First-principles data

With r2SCAN+rVV10, we obtain for La4Mg3In [R-3m, No. 166] a volume of 30.8 Å³ per atom.
Calculations on Li4Mn3Ti2O10 [P-1] with r2SCAN+U yield a volume of 10.1 Å³ per atom.
With r2SCAN+rVV10, we obtain for Pt2Mo-type VNi2 [Immm, No. 71] a volume of 11.0 Å³ per atom. In experiments on it, the volume is 11.57 Å³/atom (diffraction).
Calculations on perovskite HoScO3 with r²SCAN yield a volume of 12.1 Å³ per atom. When HoScO3 (Pnma) is measured, the volume is 12.26 Å³/atom (diffraction).
Calculations on MnInAlSe4 [I-4, No. 82] with HSEsol yield a volume of 26.3 Å³ per atom.
With r²SCAN, we obtain for YTi5N4 [C2/m, No. 12] a volume of 12.4 Å³ per atom.
Calculations on CaLu2O4 [Pnma, No. 62] with r2SCAN+rVV10 yield a volume of 13.0 Å³ per atom. In experiments on it, the volume is 13.29 Å³/atom (diffraction).
With r²SCAN, we obtain for MgPd4Au4 [I4/mmm, No. 139] a volume of 16.1 Å³ per atom.